Computed values

AsP (P3m1) by HSE06 -> computed smallest direct band-gap energy Eg,dir 1.85 eV, computed SOC-corrected band gap 0.16 eV, computed smallest direct gap including spin–orbit coupling (SOC) 1.84 eV [experiment: AsP (alloy, Cmce): band gap 0.23 eV (FTIR absorption)]
Pr5C2Cl9 (No. 2) by r2SCAN shifted to the HSE06 gap (remark: 4f levels left out) -> computed offset of the absorption onset above the band gap 0.06 eV, direct absorption onset at α = 10 μm⁻¹ 2.44 eV, absorption coefficient at 589 nm from direct transitions 0.00 per μm, ideal PCE at 0.5 μm absorber thickness (direct transitions only) 16.3 %